| Compound | Space group | Case | Method | Remark | Result | measured |
|---|---|---|---|---|---|---|
| ScAl5N6 | P3m1 | - | SCAN | - | electron effective mass m* 0.97 m_e | - |
| PdAu6CuIn2 | P3m1 | - | AM05 | doubtful | density of states within about 0.2 eV of the Fermi energy 0.345 states/eV per atom | - |
| Pd6InBBi | P-6 | - | DFT (PBEsol) | - | E_f -0.3 eV atom⁻¹ | - |
| Al | Fm-3m | started as fcc | EAM (force field) | - | average volume per atom 17 A^3/atom | volume 16.41 Å³/atom (diffraction) |
| Mo6PtAl | Pm-3 | - | DFT (PBE) | - | cell length a 4.991 angstrom; density 10.65 g/cc; average nearest-neighbor distance 2.536 angstrom | - |
| pyrochlore Gd2Mo2O7 | - | - | SCAN | - | density of states within about 0.4 eV of the Fermi energy 0.205 states/eV per atom; near-E_F spin polarization 99.98 %; highest spin magnetic moment among all atomic sites 6.843 Bohr magnetons | ordered moment 5.7 μB (for Gd, 1.7 K, neutron powder diffraction) |
| SiGe2N4 | P21/m | - | DFT-LDA | - | E_f -0.8 eV atom⁻¹ | - |
| GeSi3O8 | C2 | +2.4% biaxial strain parallel to (001), zero out-of-plane strain | DFT (r2SCAN) | - | average nearest-neighbor distance 1.625 angstrom; minimum first-shell coordination distance d_min of O 1.611 angstrom; longest center-to-vertex distance in the O coordination polyhedron 1.740 angstrom | - |
| CoPt | Pm-3m | - | DFT-LDA | - | net spin moment 1.1 μB/atom | CoPt (L1_0, P4/mmm): saturation moment per atom 0.95 μB (sample only partially ordered, neutron diffraction) |
| HfGeSi2O8 | Pmmm | - | HSE06@PBE | - | computed electronic band gap 3.7 eV | - |
| manganese | Im-3m | - | DFT (PBE) | not the ground state | average volume per atom 11 A^3/atom | Mn (I-43m): volume 12.20 Å³/atom (diffraction) |
| TiCrN2 | P-6m2 | - | DFT (PBEsol) | - | average volume per atom 10 A^3/atom | - |